Simulation summary

1. Au3Cu in Pm-3m, +2% biaxial strain in the (111) plane: HSE06 (remark: doubtful) DOS within ~0.2 eV of E_F 0.235 states/eV per atom, average Fermi velocity 11.43 10⁵ m/s
2. C10H12Br2CuN4O2 in P-1, at 4 GPa: HSE06+D3(BJ) mean atomic volume 9.0 Å^3/atom [expt.: C10H12Br2CuN4O2 (P-1) at ambient pressure: volume 10.84 Å³/atom (123 K, diffraction)]
3. C6H6Br2As2O in P-1: rVV10 (remark: without LO-TO splitting) top zone-centre optical mode 3091 cm⁻¹
4. trigonal Sc6Sn2S in #164: HSE06 computed energy band gap 0.00 eV
5. trigonal TaNb2MoCo8 in #156, at 2.5 GPa: HISS (remark: doubtful: the cell isn't fully relaxed) total magnetic moment per atom 1.64 μ_B/atom
6. rhombohedral Sr2TiBiSe6 in #148: HSE06 DOS within ~0.2 eV of E_F 0.486 states/eV per atom
7. rhombohedral VS2H in #160: EV93 direction-averaged hole mass m_h (harmonic mean) 3.164 m₀
8. Cs2LiFeC6N6 in Fm-3m: PBEsol a-axis lattice constant 10.44 Å, D_calc 2.832 g/cm^3, average nearest-neighbor distance ⟨d_NN⟩ 1.599 Å [expt.: a = 10.571 Å (diffraction)]